DFT results

CaMn2O4 (space group Pbcm) | revTPSS (remark: in its own antiferromagnetic order) | net magnetization: 0.00 μB/atom
olivine LiFePO4 | GGA-PBEsol (remark: in its own antiferromagnetic order) | net magnetization: 0.00 μB/atom [expt.: saturation moment per atom = 0.6286 μB (orthorhombic olivine, single crystal, in a saturating field, 5 K, pulsed-field magnetization)]
spinel CoCr2O4 (space group Fd-3m) | HSE06+D3 (remark: D3 may have made this false) | net magnetization: 0.43 μB/atom [expt.: saturation moment per atom = 0.0257 μB (spinel, 0 K)]
FeSO4 (space group Pnma) | B3LYP (remark: in its own antiferromagnetic order) | net magnetization: 0.00 μB/atom
rock-salt CoO (space group Fm-3m) | LDA (remark: in its own antiferromagnetic order) | net magnetization: 0.00 μB/atom
C15 NbCr2 (space group Fd-3m) | SCAN | net magnetization: 0.00 μB/atom
BaMnO3 (space group P63mc) | r²SCAN (remark: in its own antiferromagnetic order) | net magnetization: 0.00 μB/atom
La3Ni (space group Pnma) | MS2 | net magnetization: 0.00 μB/atom
LaIr3 (space group R-3m) | RPBE | net magnetization: 0.00 μB/atom
Cs2KMnF6 (space group Fm-3m) | PBE+D3 | net magnetization: 0.40 μB/atom
L21 Cu2MnAl | vdW-DF3-opt2 | net magnetization: 0.86 μB/atom [expt.: saturation moment per atom = 1 μB (Heusler)]
Fe3Al2Si3O12 (space group Ia-3d) | LAK (remark: in its own antiferromagnetic order) | net magnetization: 0.00 μB/atom